Calculated properties

Compound & Symmetry & observed & Theory & Result \\
\hline
monoclinic LiVO3 & C2/c & - & r2SCAN+U, harmonic & lowest optical phonon at Γ (negative if imaginary) by r2SCAN+U -37 cm⁻¹; highest phonon at Γ without the LO shift by r2SCAN+U 1007 cm⁻¹; lowest phonon among the waves that double the cell (negative if imaginary) by r2SCAN+U -47 cm⁻¹; most imaginary phonon (negative, or 0 if there is none) by r2SCAN+U -47 cm⁻¹; top of the phonon spectrum by r2SCAN+U 1048 cm⁻¹ \\
VSbO5 & C2/c & - & r2SCAN+U, harmonic & lowest optical phonon at Γ (negative if imaginary) by r2SCAN+U 27 cm⁻¹; highest phonon at Γ without the LO shift by r2SCAN+U 961 cm⁻¹; lowest phonon among the waves that double the cell (negative if imaginary) by r2SCAN+U 46 cm⁻¹; most imaginary phonon (negative, or 0 if there is none) by r2SCAN+U 0 cm⁻¹; top of the phonon spectrum by r2SCAN+U 1003 cm⁻¹; mean phonon frequency by r2SCAN+U 416 cm⁻¹ \\
BC9N2 & Cm & - & r2SCAN+U+rVV10, harmonic & lowest optical phonon at Γ (negative if imaginary) by r2SCAN+U 24 cm⁻¹; highest phonon at Γ without the LO shift by r2SCAN+U 1654 cm⁻¹; lowest phonon among the waves that double the cell (negative if imaginary) by r2SCAN+U 14 cm⁻¹; most imaginary phonon (negative, or 0 if there is none) by r2SCAN+U 0 cm⁻¹; top of the phonon spectrum by r2SCAN+U 1729 cm⁻¹; mean phonon frequency by r2SCAN+U 902 cm⁻¹ \\
MnMoO₄ & Cmcm & MnMoO4 (C2/m): highest zone-centre phonon = 944 cm⁻¹ (powder, Raman spectroscopy) & harmonic phonons (r2SCAN+U, with PBEsol+U's Born charges) & lowest optical phonon at Γ (negative if imaginary) by r2SCAN+U 99 cm⁻¹; highest phonon at Γ without the LO shift by r2SCAN+U 928 cm⁻¹; lowest phonon among the waves that double the cell (negative if imaginary) by r2SCAN+U 64 cm⁻¹; most imaginary phonon (negative, or 0 if there is none) by r2SCAN+U 0 cm⁻¹; top of the phonon spectrum by r2SCAN+U 959 cm⁻¹; mean phonon frequency by r2SCAN+U 367 cm⁻¹ \\
LiNbO3-type PbNiO₃ & - & - & harmonic phonons (r2SCAN+U, with PBEsol+U's Born charges) & lowest optical phonon at Γ (negative if imaginary) by r2SCAN+U 122 cm⁻¹; highest phonon at Γ without the LO shift by r2SCAN+U 567 cm⁻¹; lowest phonon among the waves that double the cell (negative if imaginary) by r2SCAN+U 74 cm⁻¹; most imaginary phonon (negative, or 0 if there is none) by r2SCAN+U 0 cm⁻¹; top of the phonon spectrum by r2SCAN+U 577 cm⁻¹; mean phonon frequency by r2SCAN+U 318 cm⁻¹ \\
Cu(NO₃)₂ & P2₁/c & - & harmonic phonons (r2SCAN+U+rVV10, with PBEsol+U's Born charges) & lowest optical phonon at Γ (negative if imaginary) by r2SCAN+U 56 cm⁻¹; highest phonon at Γ without the LO shift by r2SCAN+U 1637 cm⁻¹; lowest phonon among the waves that double the cell (negative if imaginary) by r2SCAN+U 21 cm⁻¹; most imaginary phonon (negative, or 0 if there is none) by r2SCAN+U 0 cm⁻¹; top of the phonon spectrum by r2SCAN+U 1663 cm⁻¹; mean phonon frequency by r2SCAN+U 550 cm⁻¹ \\
NiAl₃V₄O₁₆ & P1̄ & - & harmonic phonons (r2SCAN+U, with PBEsol+U's Born charges) & lowest optical phonon at Γ (negative if imaginary) by r2SCAN+U 134 cm⁻¹; highest phonon at Γ without the LO shift by r2SCAN+U 1022 cm⁻¹; lowest phonon among the waves that double the cell (negative if imaginary) by r2SCAN+U 82 cm⁻¹; most imaginary phonon (negative, or 0 if there is none) by r2SCAN+U 0 cm⁻¹; top of the phonon spectrum by r2SCAN+U 1033 cm⁻¹; mean phonon frequency by r2SCAN+U 449 cm⁻¹ \\
Mg₃MnO₄ & Pm3̄m & - & harmonic phonons (r2SCAN+U, with PBEsol+U's Born charges) & lowest optical phonon at Γ (negative if imaginary) by r2SCAN+U 213 cm⁻¹; highest phonon at Γ without the LO shift by r2SCAN+U 519 cm⁻¹; lowest phonon among the waves that double the cell (negative if imaginary) by r2SCAN+U 157 cm⁻¹; most imaginary phonon (negative, or 0 if there is none) by r2SCAN+U 0 cm⁻¹; top of the phonon spectrum by r2SCAN+U 648 cm⁻¹; mean phonon frequency by r2SCAN+U 355 cm⁻¹ \\
orthorhombic MoO₃ & - & highest zone-centre phonon = 996 cm⁻¹ (orthorhombic alpha, 300 K, micro-Raman) & r2SCAN+U+rVV10, harmonic & lowest optical phonon at Γ (negative if imaginary) by r2SCAN+U 51 cm⁻¹; highest phonon at Γ without the LO shift by r2SCAN+U 1060 cm⁻¹; lowest phonon among the waves that double the cell (negative if imaginary) by r2SCAN+U 34 cm⁻¹; most imaginary phonon (negative, or 0 if there is none) by r2SCAN+U 0 cm⁻¹; top of the phonon spectrum by r2SCAN+U 1062 cm⁻¹; mean phonon frequency by r2SCAN+U 414 cm⁻¹ \\
Bi₂NiO₆ & P4₂/mnm & - & r2SCAN+U, harmonic & lowest optical phonon at Γ (negative if imaginary) by r2SCAN+U 64 cm⁻¹; highest phonon at Γ without the LO shift by r2SCAN+U 665 cm⁻¹; lowest phonon among the waves that double the cell (negative if imaginary) by r2SCAN+U 45 cm⁻¹; most imaginary phonon (negative, or 0 if there is none) by r2SCAN+U 0 cm⁻¹; top of the phonon spectrum by r2SCAN+U 670 cm⁻¹; mean phonon frequency by r2SCAN+U 329 cm⁻¹ \\
RbPuCl₆ & P3̄1c & - & harmonic phonons (r2SCAN+U, with PBEsol+U's Born charges) & lowest optical phonon at Γ (negative if imaginary) by r2SCAN+U 9 cm⁻¹; highest phonon at Γ without the LO shift by r2SCAN+U 319 cm⁻¹; lowest phonon among the waves that double the cell (negative if imaginary) by r2SCAN+U -16 cm⁻¹; most imaginary phonon (negative, or 0 if there is none) by r2SCAN+U -16 cm⁻¹; top of the phonon spectrum by r2SCAN+U 319 cm⁻¹ \\